First-principles data

At the vdW-DF level, Au2Sc [I4/mmm] shows a computed energy gap of 0.00 eV. According to HSEsol, Pb3Ti2SnO9 [P4/mmm] has a computed energy gap of 2.90 eV. At the TPSS level, cubic perovskite BaMoO3 (biaxial ε∥ = +1%, (110) plane) shows a computed energy gap of 0.00 eV. According to GFN1-xTB (tight binding), 3R-MoSSe ((0001)-plane biaxial strain: +2%, cell clamped out of plane) (remark: doubtful: it relaxed to a cell whose proportions differ from the given one's by over 8%) has a computed energy gap of 0.82 eV. Measurements on MoSSe (P3m1) find an optical gap of 1.78 eV (film, 1 layer, 0 K, photoluminescence of the neutral exciton). According to DFT (LDA), zinc blende gallium monophosphide has a computed energy gap of 1.39 eV. Experimentally, it has a band gap of 2.24 eV (p-type). At the HSE06@PBE level, YAlN2 [R-3m] shows a computed energy gap of 1.86 eV. According to rev-vdW-DF2, HfS2Se2Ta [P-6m2] has a computed energy gap of 0.00 eV. At the GW (G₀W₀@PBE) level, O4SiSn [Cmmm] (sheared by +5.4% between the [100] and [001] axes) shows a computed energy gap of 3.68 eV. According to GW (G₀W₀@PBE), lanthanum sesquioxide [P6/mmm] (relaxed from P321) has a computed energy gap of 2.60 eV. As measured, La2O3 (P-3m1) has a band gap of 5.4 eV (single crystal, optical absorption edge). At the HSEsol level, GeHf2O8Zr [Pmm2] shows a computed energy gap of 2.43 eV. According to DFT-r2SCAN, hexagonal NiSe [P63/mmc] (at 7.5 GPa) has a computed energy gap of 0.00 eV. According to r2SCAN0, TiO2-II [Pbcn] has a computed energy gap of 5.10 eV. Experimentally, TiO2 (Pbcn) has a band gap of 3.18 eV (powder, nanostructure, valence-loss EELS and UV-VIS diffuse reflectance). At the WC level, cubic barium metatitanate [Pm-3m] shows a computed energy gap of 1.79 eV. Measurements on it find a band gap of 3.41 eV (thermal gap from high-temperature equilibrium conductivity (above 600 C), conductivity minimum vs PO2). At the HSE06@PBE level, Ga4SSeTe2 [P3m1] shows a computed energy gap of 0.61 eV. At the RPBE+D3 level, GaAlNP [Pmc21] (-1.5% biaxial strain in the (001) plane) shows a computed energy gap of 0.30 eV. According to DFT-r2SCAN, FePt5 [P-3m1] has a computed energy gap of 0.00 eV. At the DFT-PBE level, HIV [P63/mmc] (pressurized to 2 GPa) shows a computed energy gap of 0.00 eV. At the HSE06@PBE level, In4AlGaSe3S3 [Cm] (+2% biaxial strain in the (001) plane) shows a computed energy gap of 1.60 eV. At the DFT-PBE level, Ag2AsClTl2 [Pmn21] shows a computed energy gap of 0.00 eV. According to GW (G₀W₀@PBE), calcium carbodiimide [R-3m] has a computed energy gap of 5.41 eV. According to DFT-HSE06, ScB3P4 [Amm2] has a computed energy gap of 0.00 eV. According to DFT-HSE06, HfTiO4 [P21212] has a computed energy gap of 4.24 eV. In experiments on HfTiO4 (orthorhombic, Pbcn), the optical gap is 3.42 eV (film, annealed, indirect allowed transition, XPS Hf:Ti 0.38:0.62, optical absorption). According to GLLB-SC, O8ScTa2Y [P2] has a computed energy gap of 6.93 eV. According to DFT (LDA), Ba2O6TiZr [Fm-3m] (uniaxially strained by +2% along [001]) has a computed energy gap of 2.29 eV. Experiment gives unstrained Ba2O6TiZr (alloy, Pm-3m) a band gap of 3.3 eV (diffuse reflectance).